{"formula": "filled skutterudite CeRu₄P₁₂", "xc": "r2SCAN", "volume [Å³ per atom]": 15}
{"formula": "α-tellurium dioxide", "xc": "r2SCAN+U+rVV10", "volume [Å³ per atom]": 15, "measured": "volume 14.70 Å³/atom (diffraction)"}
{"formula": "Zr₂MoSi₂", "sg": "P4/mbm", "xc": "r2SCAN", "volume [Å³ per atom]": 17}
{"formula": "La₆Au₈Zn₃", "sg": "Pm", "case": "non-spin-polarized", "xc": "r2SCAN", "volume [Å³ per atom]": 25}
{"formula": "Zr₃VFe₈", "sg": "P3m1", "xc": "r2SCAN", "volume [Å³ per atom]": 14}
{"formula": "ordered YSe₀.₅S₀.₅", "sg": "R3m", "xc": "r2SCAN", "volume [Å³ per atom]": 23}
{"formula": "Ca3SnTe4", "sg": "P4/mmm", "xc": "r2SCAN+rVV10", "volume [Å³ per atom]": 32}
{"formula": "Ba₂YGaTe₅", "sg": "Cmc2₁", "xc": "r2SCAN", "volume [Å³ per atom]": 36, "measured": "volume 34.73 Å³/atom (153 K, diffraction)"}